{"compound": "SnGe₂SeTe₂", "space_group": "P3m1", "system": "I_Te center (3-fold site), 1 in every 8 substituted", "method": "GGA-PBEsol", "theoretical largest energy gap near the Fermi level [eV]": 0.228, "theoretical energy separation between the highest filled and lowest empty states [eV]": 0.000}
{"compound": "TaNbW12", "space_group": "Cmmm", "method": "r²SCAN", "crystal density [g/cc]": 18.14, "avg. NN distance rNN [angstrom]": 2.741, "a-axis lattice constant [angstrom]": 4.510, "b-axis lattice constant [angstrom]": 31.61, "unit cell dimension c [angstrom]": 3.184, "average bond length from Nb to its 8 closest atoms [angstrom]": 2.787}
{"compound": "RuCoSi₂(001) slab", "space_group": "P2₁", "system": "4.6 Å thick film", "method": "DFT-LDA", "theoretical bandgap energy [eV]": 0.00}
{"compound": "TlBi₂", "space_group": "P6/mmm", "system": "Cd_Tl center, 1 in every 12 substituted", "method": "SCAN", "remark": "doubtful", "electronic density of states near the Fermi level (within about 0.4 eV) [states/eV per atom]": 0.391}
{"compound": "HfP", "space_group": "Fm-3m", "system": "(001) surface, 15.7 Å film", "method": "GGA-PBE", "avg. NN distance rNN [angstrom]": 2.556, "vertical distance between the film's topmost and bottommost nuclei [angstrom]": 13.42, "minimum atomic pair distance r_min [angstrom]": 2.451}
{"compound": "GeSi7", "space_group": "P-43m", "system": "P substituting for Si (next to 1 Ge and 3 Si), 1 in 28", "method": "AM05", "remark": "doubtful: it includes the strain energy of another functional's geometry", "substitution energy E_sub [eV]": 0.26}
{"compound": "yttrium orthoaluminate(11-20) slab", "space_group": "R-3c", "system": "10.5 Å thick film", "method": "GGA-PBE", "EA [eV]": 2.55}
{"compound": "Fe3Co2Ni", "space_group": "P4/mmm", "system": "under -3% of biaxial strain in the (001) plane", "method": "revPBE", "electronic density of states near the Fermi level (within about 0.4 eV) [states/eV per atom]": 0.957, "spin polarization P close to the Fermi level [%]": -69.43, "largest atomic spin magnetic moment [Bohr magnetons]": 2.805}
{"compound": "Sn₃S₄Se₂", "space_group": "Cm", "method": "PBE+D3(BJ)", "cell volume per atom [A^3/atom]": 23.6}
{"compound": "InGaAlP₃(11-20) slab", "space_group": "P3m1", "system": "4.0 Å thick film", "method": "GGA-PBE", "valence band maximum below the vacuum level [eV]": 5.72}
{"compound": "ordered Al₀.₅Ga₀.₅N(100) slab", "space_group": "P-4m2", "system": "4.7 Å thick film", "method": "PBE+D3(BJ)", "remark": "doubtful: it includes the strain energy of another functional's geometry", "surface energy [J/m^2]": 2.49}
{"compound": "NbWTe₂S₂", "system": "freestanding sheet", "method": "PET-OMAD-S (machine-learned potential)", "E_form [eV/atom]": -0.65}
{"compound": "CdZnTe2", "space_group": "Cm", "system": "(010) surface, 11.1 Å film", "method": "HSE06@PBE", "theoretical bandgap energy [eV]": 2.17}
{"compound": "alpha-silver(II) fluoride", "system": "freestanding sheet, thickness of 4 layers", "method": "r2SCAN+D3(BJ)", "electronic density of states near the Fermi level (within about 0.2 eV) [states/eV per atom]": 0.553}
{"compound": "Si₄C₃Ge", "space_group": "Amm2", "method": "GGA-PBE", "electronic density of states near the Fermi level (within about 0.4 eV) [states/eV per atom]": 0.111}
{"compound": "monoclinic hafnium oxide(001) slab", "system": "5.2 Å thick film", "experiment": "HfO2 (phase not stated): electron affinity = 2.7 eV", "method": "GGA-PBE", "EA [eV]": 2.88}
{"compound": "orthorhombic nickel monosilicide", "space_group": "Pnma", "experiment": "formation enthalpy = -86.1 kJ/mol, or -0.446 eV/atom (298 K)", "method": "DFT-LDA", "remark": "doubtful: it includes the strain energy of another functional's geometry", "E_form [eV/atom]": -0.60}
{"compound": "ordered Mg₀.₆Zn₀.₁Cd₀.₃O", "space_group": "Pm", "method": "GGA-PBE", "remark": "doubtful", "orientationally averaged effective hole mass (harmonic average) [m0]": 1.256}
{"compound": "tantalum", "space_group": "Im-3m", "system": "neutral Hᵢ center, periodic cell with 32 atoms", "method": "r²SCAN", "max. displacement of host atoms [angstrom]": 0.064}
{"compound": "magnesium oxide(001) slab", "system": "8.3 Å thick film", "experiment": "MgO (Fm-3m): electron affinity = 1 eV", "method": "GGA-PBE", "EA [eV]": 1.47}
{"compound": "ordered Mg₀.₅Zn₀.₅O", "space_group": "P3m1", "system": "Mn_Zn center (site 1 of 3), 1 in every 9 substituted", "method": "RPBE", "total spin moment ms of the cell [Bohr magnetons]": 5, "largest atomic spin magnetic moment [Bohr magnetons]": 4.519}
{"compound": "AlIn5Se6", "system": "sheet", "method": "GGA-PBE", "remark": "doubtful", "valence band maximum below the vacuum level [eV]": 5.86}
{"compound": "BaAg₂S₂(11-20) slab", "space_group": "P-3m1", "system": "4.4 Å thick film", "method": "SevenNet-0 (machine-learned potential)", "surface energy [J/m^2]": 0.34}
{"compound": "r-TiAl₂", "experiment": "a = 3.971 Å (η, HfGa2 type)", "method": "GGA-PBE", "a-axis lattice constant [angstrom]": 3.967, "unit cell dimension c [angstrom]": 24.32}
{"compound": "MnVO₄", "space_group": "Cmmm", "system": "Ti_V center, x_Ti = 25%", "method": "HSE", "total spin moment ms of the cell [Bohr magnetons]": 15, "largest atomic spin magnetic moment [Bohr magnetons]": 2.652}
{"compound": "3C-silicon carbide", "experiment": "volume = 10.35 Å³/atom (diffraction)", "method": "GGA-PBE", "cell volume per atom [A^3/atom]": 10.5}
{"compound": "α-GeSe", "space_group": "Pnma", "system": "sheet, 4 layers", "experiment": "GeSe (orthorhombic layered, Pnma): ionisation energy = 5.48 eV (XPS)", "method": "r2SCAN+rVV10", "valence band maximum below the vacuum level [eV]": 4.93}
{"compound": "NaCl-type silver chloride", "system": "Pb_Ag center, 1 in every 16 substituted", "method": "DFT-LDA", "a-axis lattice constant [angstrom]": 5.413, "mean distance between the dopant and its 6 nearest neighbours [angstrom]": 2.822, "change in cell volume per atom [%]": 3.361}
{"compound": "Zn2SeS", "space_group": "P3m1", "system": "neutral S-on-Se antisite (site 1 of 2), 32-atom cell, from the pure elements", "method": "DFT-LDA", "remark": "doubtful: it includes the strain energy of another functional's geometry", "defect formation enthalpy ΔHf [eV]": -0.41}
{"compound": "CaGaN", "space_group": "P4/nmm", "system": "Zr substituting for Ca, 1 in 8", "method": "GGA-PBE", "remark": "doubtful", "substitution energy E_sub [eV]": -1.69}
{"compound": "IrNiGe₂", "space_group": "Pmn2₁", "method": "SevenNet-l3i5 (machine-learned potential)", "bulk modulus B [GPa]": 152}
{"compound": "MnP-type iron monophosphide(100) slab", "system": "7.6 Å thick film", "method": "GGA-PBEsol", "remark": "not the ground state", "electronic density of states near the Fermi level (within about 0.2 eV) [states/eV per atom]": 0.787, "spin polarization P close to the Fermi level [%]": -20.20, "largest atomic spin magnetic moment [Bohr magnetons]": 1.097}